Calculated properties

Within r²SCAN, BiErO₃ (Pnma, orthorhombic) (temperature: 300) is found to have a κL along c at 300 K (r2SCAN-BTE) of 5.16 W m-1 K-1.
Within r²SCAN, Ba₂O₇SrTi₂ (Fmm2, orthorhombic) (temperature: 300) is found to have a κL along c at 300 K (r2SCAN-BTE) of 4.75 W m-1 K-1.
Within r²SCAN, Cu3PSe4 (I-42m) (temperature: 300) is found to have a κL along c at 300 K (r2SCAN-BTE) of 3.22 W m-1 K-1.
Within r²SCAN, orthorhombic AsZn (temperature: 300, grain: 1) is found to have a κL along c at 300 K (r2SCAN-BTE) of 3.48 W m-1 K-1. In the lab, AsZn (Pbca) shows a thermal conductivity of 2 W/(m K) (295 K, total conductivity measured at 2-400 K).
Zr3SnO8 (P1) (temperature: 300, grain: 20) was studied in r²SCAN, where its κL along c at 300 K (r2SCAN-BTE) equals 6.00 W m-1 K-1.
SSiTe (P1̄, triclinic) (temperature: 300) was studied in r²SCAN+rVV10, where its κL along c at 300 K (r2SCAN-BTE) equals 1.17 W m-1 K-1.
AgGaTe₃Zn (C222₁, orthorhombic) (temperature: 300) was studied in r²SCAN, where its κL along c at 300 K (r2SCAN-BTE) equals 3.19 W m-1 K-1.
Within r²SCAN+rVV10, ordered GaSe₀.₇₅S₀.₂₅ (P2₁/m, monoclinic) (temperature: 300) is found to have a κL along c at 300 K (r2SCAN-BTE) of 1.74 W m-1 K-1.
ZnBeO2 (Pna21) (temperature: 300) was studied in r²SCAN, where its κL along c at 300 K (r2SCAN-BTE) equals 24.02 W m-1 K-1.
Mg2CdTe3 (Imm2) (temperature: 300) was studied in r²SCAN+rVV10, where its κL along c at 300 K (r2SCAN-BTE) equals 5.03 W m-1 K-1.
Al₂GeN₄Zn (Pmn2₁, orthorhombic) (temperature: 300) was studied in r²SCAN, where its κL along c at 300 K (r2SCAN-BTE) equals 75.09 W m-1 K-1.
Within r²SCAN+rVV10, SiTe₄Zn₂ (I4̄, tetragonal) (temperature: 300) is found to have a κL along c at 300 K (r2SCAN-BTE) of 4.06 W m-1 K-1.
Within r²SCAN+rVV10, ZnBeTe2 (I-42d) (temperature: 300) is found to have a κL along c at 300 K (r2SCAN-BTE) of 15.91 W m-1 K-1.
BaGeO₆Te (P312, trigonal) (temperature: 300) was studied in r²SCAN, where its κL along c at 300 K (r2SCAN-BTE) equals 4.65 W m-1 K-1.
Within r²SCAN, HfSnO4 (P2/c) (temperature: 300) is found to have a κL along c at 300 K (r2SCAN-BTE) of 17.97 W m-1 K-1.
ordered Mg₀.₅Cd₀.₂₅Zn₀.₂₅Se (I4̄, tetragonal) (temperature: 300) was studied in r²SCAN, where its κL along c at 300 K (r2SCAN-BTE) equals 6.88 W m-1 K-1 and its lattice thermal conductivity enhancement on isotopic purification at 300 K (r2SCAN) equals 3.68 %.
CuS₃TiTl (Cmc2₁, orthorhombic) (temperature: 300) was studied in r²SCAN+rVV10, where its κL along c at 300 K (r2SCAN-BTE) equals 0.89 W m-1 K-1.
Within r²SCAN, Cu₂HgS₄Si (I4̄2m, tetragonal) (temperature: 300) is found to have a κL along c at 300 K (r2SCAN-BTE) of 1.02 W m-1 K-1.
2H-CSi (temperature: 300) was studied in r²SCAN, where its κL along c at 300 K (r2SCAN-BTE) equals 428.65 W m-1 K-1. When CSi (4H, P63mc) is measured, the thermal conductivity is 345 W/(m K) (single crystal, along c, 300 K, semi-insulating).
Ca₂O₄Pt (Pbam, orthorhombic) (temperature: 300, grain: 20) was studied in r²SCAN, where its κL along c at 300 K (r2SCAN-BTE) equals 29.96 W m-1 K-1.
BeCu₂GeSe₄ (I4̄, tetragonal) (temperature: 300) was studied in r²SCAN, where its κL along c at 300 K (r2SCAN-BTE) equals 7.70 W m-1 K-1.
Within r²SCAN, ordered Sc₂Se₀.₅S₂.₅ (Cm, monoclinic) (temperature: 300) is found to have a κL along c at 300 K (r2SCAN-BTE) of 4.32 W m-1 K-1.
Within r²SCAN, chalcopyrite As₂CdGe (I4̄2d, tetragonal) (temperature: 300) is found to have a κL along c at 300 K (r2SCAN-BTE) of 7.37 W m-1 K-1. Experimentally, it has a thermal conductivity of 4.8 W/(m K) (chalcopyrite, 300 K).
Within r²SCAN+rVV10, CaLa₂Se₄ (Fd3̄m, cubic) (temperature: 300, grain: 50) is found to have a κL along c at 300 K (r2SCAN-BTE) of 2.92 W m-1 K-1 and a κL/κL,bulk for 50 nm grains at 300 K (r2SCAN+vdW) of 55.1 %.